AlN (space group P63mc), ordered alloy with Be on 1 of 8 Al sites, wurtzite structure, neutral Al7BeN8 cell of symmetry P3m1, in tension along [0001], other stresses relaxed by HSE06 on r2SCAN geometries (remark: the cell distorts with no load, and only one orientation of that was followed; on a coarse k-mesh that may miss the band edges) => band gap (from the highest filled to the lowest empty level, so zero if the guest adds carriers, at r2SCAN's highest stress) 1.16 eV
CrSi2 (space group P6222), C40 structure, in tension along [10-10], other stresses relaxed by HSE06 on r2SCAN geometries (remark: on a coarse k-mesh that may miss the band edges) => band gap (at r2SCAN's highest stress) 0.78 eV
Mo3Si (space group Pm-3n), free-standing 0.59 nm diameter [111] nanowire, 16 atoms per repeat, as Mo12Si4 by PBEsol on rescaled r2SCAN geometries (remark: functionals differ widely on its moments) => calculated band gap 0.13 eV [lab value: undoped Mo3Si (Pm-3n): band gap = 0 eV (a metal, no gap)]